Simulation summary

[rev-vdW-DF2] Ba2ScNbO6 [Pmm2], (010) biaxial strain, ε = -1.2%: directionally averaged hole effective mass (harmonic mean) = 1.645 m_e
[PBE] Fe2OTe [R-3m] (remark: not the ground state): magnetization M = 1.54 μ_B/atom
[TPSS] ordered Sn0.75Ge0.25O2 [Immm], (100) biaxial strain, ε = +0.5%: electron effective mass m* = 0.19 m_e
[rev-vdW-DF2] ordered Mg0.5Zn0.5O [R-3m], under uniaxial strain of -2.4% in the [1-100] direction: calculated smallest valence-to-conduction band gap at the same k-point = 2.633 eV; vs lab value: Mg0.5Zn0.5O (alloy, P63mc): band gap 4.5 eV (film)
[LDA] ZrSiTe [P4/nmm] (remark: doubtful: it relaxed to a cell whose proportions differ from the given one's by over 8%): atomic volume = 20.8 Å^3/atom; vs lab value: volume 21.58 Å³/atom (diffraction)
[PBE] Fe2B [I4/mcm]: atomic volume = 9.2 Å^3/atom; vs lab value: volume 9.24 Å³/atom (diffraction)
[MACE-MPA-0 (machine-learned potential)] In2GaAlSb4 [P-4m2], (001) biaxial strain, ε = +1.2%: atomic volume = 33.1 Å^3/atom
[PBE] Cu2Te [Fm-3m] (remark: doubtful): density of electronic states g(E) within roughly 0.2 eV on either side of the Fermi level = 0.047 states/eV per atom
[PBEsol] Zr3VCN3 [Amm2] (remark: doubtful: it includes the strain energy of another functional's geometry): formation energy = -1.48 eV/atom
[PBE] ordered Hf0.25Zr0.75O2 [Pmmm], under 6 GPa: a-axis lattice constant = 3.578 angstrom, b-axis length = 5.060 angstrom, cell parameter along the c axis = 7.157 angstrom, density = 7.434 g/cm3, average nearest-neighbor distance ⟨dNN⟩ = 2.190 angstrom, shortest O–X distance (X in the first shell) = 2.188 angstrom
[LDA] NiO, sheet, on the lattice of SnO: density of electronic states g(E) within roughly 0.4 eV on either side of the Fermi level = 1.202 states/eV per atom, maximum site-projected spin moment = 0.001 μB
[LDA] K2S3 [Cmc21], -1.5% biaxial strain in the (001) plane: calculated electronic band gap = 1.16 eV
[PBE] IrCo2Al [P4/mmm] (remark: doubtful): cell parameter along the c axis = 6.390 angstrom
[PBE] Ir3Ni5Ge2Si6 [Pm]: shortest Ni–X distance (X in the first shell) = 2.282 angstrom, longest Ni–neighbour distance in the first coordination sphere = 2.992 angstrom
[MACE-MPA-0 (machine-learned potential)] SrBaHf2O6 [Fm-3m]: atomic volume = 14.5 Å^3/atom
[LDA] ZrMoN2 [P-3m1], (11-20) biaxial strain, ε = +1.5%: density of electronic states g(E) within roughly 0.2 eV on either side of the Fermi level = 0.309 states/eV per atom